Calculated properties

Compound  Symmetry  System  measured  Functional  Remark  Theoretical VBM–CBM gap [eV]
InGaAlP<sub>3</sub>  P3m1, No. 156  -  -  GGA-PBE  -  1.01
Ba<sub>3</sub>SrTa<sub>2</sub>O<sub>9</sub>  P-3m1, No. 164  biaxially strained by +0.8% in the (11-20) plane  -  AM05  -  3.44
Tl2InBiF6  Fm-3m  -  -  PBE0@PBE  -  1.41
PbSnSSe  Amm2, No. 38  under uniaxial strain of +1.6% in the [100] direction  -  HSE06@PBE  doubtful: the step to a band edge, which was taken from another method's bands, may not hold here  1.19
PdAuSn8  C222  -1% biaxial strain in the (001) plane  -  GGA-PBE  -  0.00
FeScO<sub>3</sub>  R32, No. 155  -  -  GGA-PBEsol  -  0.96
TiSiO<sub>4</sub>  P2/c, No. 13  at a pressure of 4 GPa  -  GGA-PBEsol  -  2.54
WSSe  Cm, No. 8  uniaxial [010] strain of +3%, laterally clamped  WSSe (P3m1): optical gap = 1.9 eV (film, 1 layer, 0 K, photoluminescence)  PBE+D3(BJ)  -  0.85
Zn3SiSe  P3m1  -  -  DFT-LDA  -  0.00
Y3TiO6  P-62m  +1% biaxial strain in the (0001) plane  -  r²SCAN  -  0.00
WGeSi  Cmcm, No. 63  uniaxial [100] strain of +1.6%, laterally clamped  -  DFT-LDA  -  0.00
wurtzite BN  -  uniaxial [0001] strain of +3%, laterally clamped  unstrained BN (hexagonal, P63/mmc): band gap = 5.9 eV (direct)  HSE06@PBE  -  6.51
ZrTi<sub>3</sub>S<sub>8</sub>  C222, No. 21  -1.5% biaxial strain in (001), no Poisson relaxation  -  DFT-LDA  -  0.00
YPdSb  F-43m, No. 216  fixed YNiSb cell  -  r²SCAN  -  0.35
LiPb<sub>2</sub>O<sub>6</sub>I  Fm-3m, No. 225  biaxially strained by +3% in the (111) plane  -  TPSS  -  2.34
W2S3Te  Pmc21  -1.2% uniaxial strain along [100]  -  PBE+D3(BJ)  -  0.79
Ge<sub>3</sub>Si<sub>3</sub>N<sub>8</sub>  R-3m, No. 166  -  -  HSE06@PBE  -  3.79
Ti<sub>2</sub>SiGe  P-6m2, No. 187  biaxially strained by -2.4% in the (0001) plane  -  GGA-PBEsol  -  0.00
CuZn<sub>2</sub>I<sub>6</sub>  -  2D form, fixed CuNi<sub>2</sub>I<sub>6</sub> cell  -  GGA-PBE  -  0.00
Sr<sub>6</sub>CN<sub>2</sub>Te  P4/mmm, No. 123  -  -  WC  doubtful: the gap is so narrow that the bands may be crossed or inverted  0.11
Ru<sub>3</sub>IrO<sub>8</sub>  Cmmm, No. 65  biaxially strained by +2% in the (010) plane  -  WC  -  0.00
TaW<sub>2</sub>  Fmmm, No. 69  -  -  rev-vdW-DF2  -  0.00
CdZnSSe  P3m1, No. 156  -  Cd0.5Zn0.5S0.5Se0.5 (wurtzite, P63mc): band gap = 2.43 eV (film, 300 K, optical transmission)  GGA-PBE  -  1.08
NaLiV<sub>2</sub>O<sub>4</sub>  P-3m1, No. 164  -  -  GW (G0W0 from PBE)  -  1.37